compound & symmetry & system & experimental value & theory & remark & theoretical band gap [eV] \\
\hline
monoclinic MoW3Se4Te4 & Cm & - & - & DFT (LDA) & - & 0.58 \\
NaAgCl2 & P3m1 & - & - & rSCAN & - & 2.51 \\
monoclinic Ge4SSe3 & Pm & - & GeS0.25Se0.75 (alloy, Pnma): band gap = 1.27 eV (nanostructure, diffuse reflectance) & DFT (LDA) & - & 0.71 \\
orthorhombic Cd2Mg2S3Se & Cmmm & (010)-plane biaxial strain: +2% & - & HSE03 & - & 0.74 \\
HfTi2N2O & I4mm & - & - & DFT (PBE) & - & 0.00 \\
NbFe3 & Fm-3m & on the lattice of NbW3 & - & DFT (r2SCAN) & - & 0.00 \\
HfGeSi2O8 & I-4m2 & on the lattice of HfSnSi2O8 & - & HSE06@PBE & - & 2.63 \\
rhombohedral Ge3Si & R3m & (11-20)-plane biaxial strain: +1.2% & - & GW (G0W0 from PBE) & - & 0.71 \\
hexagonal CdTe & - & (0001)-plane biaxial strain: +1% & CdTe (P63mc): band gap = 1.47 eV (film, UV-Vis absorption) & r2SCAN+rVV10 & - & 1.04 \\
hexagonal PbTe & P6_3/mmc & (0001)-plane biaxial strain: -1.5% & unstrained PbTe (phase not stated): band gap = 0.29 eV (298 K, direct, at L, optical absorption) & GW (G0W0 from PBE) & doubtful: the step to a band edge, which was taken from another method's bands, may not hold here & 0.33 \\
CuAu-I GaAlAs2 & - & - & - & GW (G0W0 from LDA) & - & 1.28 \\
rhombohedral Al2PAs & R3m & (0001)-plane biaxial strain: +1% & - & r2SCAN+D3(BJ) & - & 1.79 \\
cubic Li2O & Fm-3m & - & optical gap = 6.6 eV (optical absorption) & PBE0 & - & 7.53 \\
tetragonal BiScO2Se & I4mm & - & - & GW (G0W0 from PBE) & - & 2.03 \\
tetragonal Cs2ClBr & P4/mmm & (001)-plane biaxial strain: +1.2% & - & DFT (LDA) & - & 4.74 \\
orthorhombic Al3CuNiCo & Amm2 & - & - & DFT (PBEsol) & - & 0.00 \\
trigonal Cd2SSe & P3m1 & lattice fixed to that of Hg2SSe & - & hybrid DFT (HSE06) & - & 1.71 \\
cubic HfSrO3 & Pm-3m & at 2 GPa & HfSrO3 (cubic perovskite, Pm-3m) at ambient pressure: band gap = 6.1 eV & HSE06@PBE & - & 5.54 \\
BiSbS2I2 & Pmn21 & +0.5% uniaxial strain along [100] & - & HSE06+D3(BJ) & - & 2.30 \\
trigonal AlGaIn4Sb6 & P3m1 & - & - & PBE0 & doubtful: the step to a band edge, which was taken from another method's bands, may not hold here & 0.70 \\
face-centered cubic Cu & - & (001)-plane biaxial strain: +1.6% & unstrained Cu (Fm-3m): band gap = 0 eV (a metal, no gap) & DFT (LDA) & - & 0.00 \\
hexagonal AlB5Sb6 & P-62m & - & - & rVV10 & - & 0.00 \\
orthorhombic GeZrO4 & Cmmm & +2% axial strain along [010] at fixed cross-section & - & PBE0@PBE & - & 3.96 \\
rhombohedral SnPb & R-3m & (10-10)-plane biaxial strain: +3% & - & DFT (PBEsol) & - & 0.00 \\